{"formula": "BaSi2", "sg": "Pbcm", "case": "temperature: 300", "xc": "Boltzmann equation in PET-MAD, on a structure that the potential relaxed and DFT didn't", "mean lattice thermal conductivity at 300 K by the Boltzmann equation in a learned potential [W/(m K)]": 1.07, "lattice thermal conductivity in its best direction at 300 K by the Boltzmann equation in a learned potential [W/(m K)]": 1.31, "lattice thermal conductivity in its worst direction at 300 K by the Boltzmann equation in a learned potential [W/(m K)]": 0.82, "ratio of the best direction's lattice thermal conductivity to the worst's at 300 K by the Boltzmann equation in a learned potential": 1.59, "mean lattice thermal conductivity with one isotope of each element at 300 K by the Boltzmann equation in a learned potential [W/(m K)]": 1.07, "mean width of the phonons, as a share of their frequency, at 300 K by the Boltzmann equation in a learned potential [%]": 3.97, "measured": "BaSi2 (Pnma): thermal conductivity 1.38 W/(m K) (polycrystal, 295 K)"}
{"formula": "AsTeO₄Br", "sg": "Pmn2₁, orthorhombic", "xc": "r2SCAN+rVV10", "magnetic moment [μB per atom]": 0.0}
{"formula": "ZnCoO₂", "sg": "P3m1, trigonal", "xc": "r2SCAN+U", "shear modulus [GPa]": 38, "Young's modulus [GPa]": 105}
{"formula": "BaLa₂MnO₆", "sg": "C2/m, monoclinic", "xc": "r2SCAN+U", "theoretical band gap [eV]": 1.8}
{"formula": "beryllium nitride (Be₃N₂)", "sg": "Pmma, orthorhombic", "xc": "DFT-r2SCAN", "volume [Å³ per atom]": 7, "measured": "Be3N2 (Ia-3): volume 6.75 Å³/atom (diffraction)"}
{"formula": "Tl₂TiO₅", "sg": "Pnma, orthorhombic", "case": "(101)-oriented surface", "xc": "DFT-r2SCAN", "ionization energy [eV]": 6.7}
{"formula": "Si5B24", "sg": "P1", "xc": "r2SCAN+rVV10", "volume [Å³ per atom]": 10}
{"formula": "V₂Fe₄Si₅", "sg": "Ibam, orthorhombic", "xc": "DFT-r2SCAN", "volume [Å³ per atom]": 12}
{"formula": "BaAu2NbS4", "sg": "P-1", "xc": "DFT-r2SCAN", "density [g/cm³]": 6.01, "energy above competing phases [meV/atom]": 112, "cohesive energy [eV/atom]": 4.43}
{"formula": "Ti₃FeC₄", "sg": "Cmmm, orthorhombic", "xc": "DFT-r2SCAN", "bulk modulus [GPa]": 262}
{"formula": "Zn₂Au₂O₃", "sg": "C2/c, monoclinic", "xc": "DFT-r2SCAN", "density [g/cm³]": 9.67, "energy above competing phases [meV/atom]": 192, "cohesive energy [eV/atom]": 3.41}
{"formula": "Cu2ThO4", "sg": "P42/nnm", "xc": "r2SCAN+U", "remark": "not an altermagnet", "spin polarisation of a current along its best direction [%]": 0.00, "largest altermagnetic splitting [eV]": 0.00, "mean altermagnetic splitting [eV]": 0.000}
{"formula": "Cs₂HgPb", "sg": "I4̄2d, tetragonal", "xc": "DFT-HSE06", "theoretical band gap [eV]": 0.0}
{"formula": "Sr3Y2Si3", "sg": "Fmm2", "xc": "DFT-r2SCAN", "magnetic moment [μB per atom]": 0.0}
{"formula": "Li₉Ca₂AlNF₁₃", "sg": "I4/mmm, tetragonal", "xc": "DFT-r2SCAN", "volume [Å³ per atom]": 9}
{"formula": "Co2RuBe3", "sg": "C2/m", "case": "(112) surface", "xc": "DFT-r2SCAN", "surface energy [J/m²]": 2.6}
{"formula": "RbSb", "sg": "P2₁2₁2₁, orthorhombic", "xc": "r2SCAN+rVV10", "density [g/cm³]": 4.11, "energy above competing phases [meV/atom]": -41, "cohesive energy [eV/atom]": 2.38, "measured": "density 4.08 g/cm³ (X-ray)"}
{"formula": "CrAl", "sg": "Pm-3m", "xc": "DFT-r2SCAN", "largest atomic moment [μB]": 3.30, "magnetisation [T]": 0.00, "size of the spin polarisation at Fermi level [%]": 0.00, "lead of parallel spins over the best other order [meV per magnetic atom]": -176.8}
{"formula": "silica (SiO₂)", "sg": "Ama2, orthorhombic", "xc": "an optimally tuned hybrid", "theoretical band gap [eV]": 10.2, "measured": "SiO2 (P3221): optical gap 8.5 eV (the onset of absorption, not the exciton's peak, at 80 K, by optical absorption, on a single crystal)"}
{"formula": "SrTiSi₄N₇", "sg": "P6₃mc, hexagonal", "xc": "DFT-r2SCAN", "bulk modulus [GPa]": 202}
{"formula": "Cs₂AuBi", "sg": "Cmme, orthorhombic", "xc": "DFT-r2SCAN", "magnetic moment [μB per atom]": 0.0}
{"formula": "V₇CrGa₄N₄", "sg": "Pm, monoclinic", "xc": "DFT-r2SCAN", "remark": "the magnetic order is undecided", "magnetic moment [μB per atom]": 0.0}
{"formula": "SrMg2H6", "sg": "P4/mmm", "xc": "DFT-HSE06", "theoretical least direct gap [eV]": 3.78}
{"formula": "LiCdBi", "sg": "Pnma", "case": "(100) surface", "xc": "r2SCAN+D4", "ionization energy [eV]": 3.8}